{"compound": "CuInSn", "space_group": "I4mm", "method": "LDA", "volume per atom [A^3/atom]": 19.7}
{"compound": "Rb2CsScF6", "space_group": "I4/m", "system": "+2.4% biaxial strain in the (110) plane", "method": "r²SCAN", "volume per atom [A^3/atom]": 21.0}
{"compound": "IrPt2PdSi4", "space_group": "Pm", "method": "SevenNet-0 (machine-learned potential)", "volume per atom [A^3/atom]": 15.2}
{"compound": "In4GaP2As3", "space_group": "Imm2", "method": "PBE", "volume per atom [A^3/atom]": 27.1}
{"compound": "HfTiC2", "space_group": "P4/mmm", "method": "PBE", "volume per atom [A^3/atom]": 11.3}
{"compound": "Mg3Zn3Al4N8", "space_group": "C2", "system": "[010] axis strained uniaxially by -3%", "method": "MACE-MPA-0 (machine-learned potential)", "volume per atom [A^3/atom]": 11.5}
{"compound": "15R-SiC", "method": "r²SCAN", "volume per atom [A^3/atom]": 10.6, "measured": "SiC (P3m1): volume = 10.34 Å³/atom (diffraction)"}
{"compound": "wurtzite GaP", "space_group": "P63mc", "method": "PBE", "volume per atom [A^3/atom]": 20.9, "measured": "GaP (F-43m): volume = 20.24 Å³/atom (diffraction)"}
{"compound": "MgSiO3", "space_group": "Cm", "system": "at a pressure of 2.5 GPa", "method": "PBEsol", "volume per atom [A^3/atom]": 9.6, "measured": "MgSiO3 (Pbca) at ambient pressure: volume = 10.42 Å³/atom (diffraction)"}
{"compound": "SnSi5C3Ge3", "space_group": "P3m1", "method": "PBE", "volume per atom [A^3/atom]": 16.7}
{"compound": "NbSe2F", "space_group": "Amm2", "method": "LDA", "volume per atom [A^3/atom]": 25.3}
{"compound": "Li2NbBiO6", "space_group": "R-3", "method": "SevenNet-0 (machine-learned potential)", "volume per atom [A^3/atom]": 11.8}
{"compound": "Cs2Se5", "space_group": "P212121", "method": "PET-OMat-S (machine-learned potential)", "volume per atom [A^3/atom]": 40.8}
{"compound": "Cd7S3Se2Te2", "space_group": "Imm2", "method": "SevenNet-l3i5 (machine-learned potential)", "volume per atom [A^3/atom]": 29.8}
{"compound": "ZrMoN2", "space_group": "P-3m1", "system": "ε_biax = +3% in the (11-20) plane", "method": "LDA", "volume per atom [A^3/atom]": 11.1}
{"compound": "BaGa2As2", "space_group": "P21/c", "system": "at a pressure of 3 GPa", "method": "PET-OMAD-S (machine-learned potential)", "volume per atom [A^3/atom]": 23.5, "measured": "BaGa2As2 (P21/c) at ambient pressure: volume = 25.62 Å³/atom (200 K, diffraction)"}
{"compound": "NaLiTaNbO6", "space_group": "R3", "system": "ε_biax = -0.75% in the (0001) plane", "method": "PBEsol", "volume per atom [A^3/atom]": 11.2}
{"compound": "CdZnSe2", "space_group": "P-4m2", "method": "LDA", "volume per atom [A^3/atom]": 24.1}
{"compound": "Al8As7Sb", "space_group": "Pm", "system": "+2% biaxial strain in the (001) plane", "method": "PBEsol", "volume per atom [A^3/atom]": 24.2}
{"compound": "chalcopyrite CuInSe2", "space_group": "I-42d", "method": "PBEsol", "volume per atom [A^3/atom]": 24.1, "measured": "volume = 24.30 Å³/atom (293 K, diffraction)"}
{"compound": "LiH", "space_group": "Fm-3m", "system": "-1.5% uniaxial strain along [110]", "method": "r²SCAN", "volume per atom [A^3/atom]": 7.9, "measured": "unstrained LiH (Fm-3m): volume = 8.16 Å³/atom (diffraction)"}
{"compound": "β-BiI", "system": "ε_biax = +0.5% in the (100) plane", "method": "PET-OMAD-S+D3(BJ) (machine-learned potential)", "volume per atom [A^3/atom]": 35.9, "measured": "unstrained BiI (C2/m): volume = 39.78 Å³/atom (diffraction)"}
{"compound": "Al2SeS", "space_group": "P-6m2", "method": "PBE+D3(BJ)", "volume per atom [A^3/atom]": 22.9}
{"compound": "Mo4SSe4Te3", "space_group": "P3m1", "system": "ε_biax = +1% in the (0001) plane", "method": "r2SCAN+rVV10", "volume per atom [A^3/atom]": 22.4}